Pb2O3 (lead sesquioxide) (P21/c, no. 14), (100) surface, outermost layer Pb, subsurface O and O, from the bulk band edges | DFT-r2SCAN | IP: 5.61 eV
As4 Cd2 Ge1 Si1(001) slab (I-4, no. 82), outermost layer half a plane of As, subsurface CdGe, from the bulk band edges | r²SCAN+rVV10 | IP: 5.18 eV
B8 La9 Na3 O27(10-10) slab (P-62m, no. 189), outermost layer half a plane of O, subsurface 2 La, from the bulk band edges | DFT-r2SCAN | IP: 6.13 eV
Pr(HF)(BF4)2F (P21/m), (10-1) surface, ending in F (out of 4 F) over F (out of F2B), H, FB (out of F2B), 3 F (out of 4 F) and FB, from the bulk band edges | DFT-HSE06 (remark: 4f levels left out) | IP: 12.16 eV
LiClO4·3H2O(10-10) slab (P63mc, no. 186), outermost layer half a plane of Li, subsurface 2 H, from the bulk band edges | DFT-HSE06 | IP: 8.80 eV
Cs2Cr(SO4)2·6H2O(010) slab (P21/c, no. 14), outermost layer O, subsurface H, from the bulk band edges | r²SCAN+U | IP: 4.10 eV
C1 F1 Mg1 O3 Rb1(0001) slab (P-62m, no. 189), outermost layer RbF, subsurface MgCO3, from the bulk band edges | DFT-HSE06 | IP: 5.69 eV
Ag1 F6 Ni1 Zn1(011) slab (C2/c, no. 15), outermost layer F, subsurface 2 F, from the bulk band edges | r²SCAN+U | IP: 7.73 eV
parawollastonite (calcium metasilicate) (P21/c, no. 14), (100) surface, outermost layer O, subsurface Si, 2 O and O, from the bulk band edges | DFT-r2SCAN | IP: 8.34 eV
F6 Mo1 Sr1(0001) slab (R-3, no. 148), outermost layer Sr, subsurface 3 F, from the bulk band edges | DFT-HSE06 | IP: 6.07 eV
In2 Mg1 O6 Ti1(11-20) slab (R3, no. 146), outermost layer O, subsurface O and O, from the bulk band edges | DFT-r2SCAN | IP: 7.06 eV
Sb2Se3 (antimony triselenide) (C2/m, no. 12), (20-1) surface, outermost layer Se, subsurface Sb, from the bulk band edges | r²SCAN+rVV10 | IP: 4.84 eV [lab value: Sb2Se3 (orthorhombic, Pbnm setting, Pnma): ionisation energy 5.13 eV ((100) face, XPS valence band edge and secondary electron cut-off)]